Computed values

- Zr2P (Cmmm): r2SCAN meta-GGA atomic volume 19.0 A^3/atom
- CeRuGeSi (No. 11): r2SCAN meta-GGA atomic volume 19.1 A^3/atom
- Sr3Zn9Al2 intermetallic (No. 71): r2SCAN meta-GGA atomic volume 20.1 A^3/atom
- LaGdS2 (R-3m): r2SCAN meta-GGA atomic volume 23.6 A^3/atom
- MgAgZn intermetallic (No. 74): r2SCAN meta-GGA atomic volume 17.4 A^3/atom
- Y4SiSb2 (No. 122): r2SCAN+rVV10 atomic volume 26.5 A^3/atom
- Au5Zn4Ge (gold zinc germanide) (No. 123): r2SCAN meta-GGA atomic volume 16.2 A^3/atom
- Sr5In9 intermetallic (No. 166): r2SCAN meta-GGA atomic volume 30.3 A^3/atom
- NiPt2In4 intermetallic (No. 166): r2SCAN meta-GGA atomic volume 20.3 A^3/atom
- Rb3Pd2Br7 (I4/mmm): r2SCAN+rVV10 atomic volume 30.5 A^3/atom
- TlBa2O3Br (No. 129): r2SCAN meta-GGA atomic volume 21.2 A^3/atom
- C8H6ClN3O (No. 2): r2SCAN+rVV10 atomic volume 10.2 A^3/atom; vs measured: volume = 10.88 Å³/atom (296 K, diffraction)